Computed values

formula  space group  measured  theory  remark  highest optical phonon frequency at Γ [cm-1]
rhombohedral antimony telluride  R-3m, no. 166  highest zone-centre phonon 165.3 cm⁻¹ (rhombohedral layered tetradymite type, single crystal, 300 K, Raman spectroscopy)  rVV10  without LO-TO splitting  156
rutile magnesium fluoride  -  highest zone-centre phonon 515 cm⁻¹ (polarized Raman scattering at room temperature)  r2SCAN+D4  without LO-TO splitting  522
rhombohedral Bi2Te3  R-3m  highest zone-centre phonon 134 cm⁻¹ (single crystal, 298 K, A1g Raman mode, bulk, Raman spectroscopy)  rev-vdW-DF2  without LO-TO splitting  137
zinc blende gallium arsenide  -  highest zone-centre phonon 267.5 cm⁻¹ (zone-centre TO phonon)  BLYP  without LO-TO splitting  235
β-silver molybdate  -  highest zone-centre phonon 873 cm⁻¹ (powder, micro-Raman)  PET-OMAD, harmonic, on a structure that the potential relaxed and DFT didn't  without LO-TO splitting  834
rhombohedral manganese bismuth telluride (Bi2MnTe4)  R-3m, no. 166  -  revTPSS  without LO-TO splitting  151
Ta3N5  Cmcm  Ta3N5 (orthorhombic Ta3N5, Cmcm): highest zone-centre phonon 910 cm⁻¹ (film, 300 K, Raman spectroscopy)  B3LYP  without LO-TO splitting  890
cubic cesium tin(IV) iodide (Cs2SnI6)  Fm-3m, no. 225  -  LDA  without LO-TO splitting  162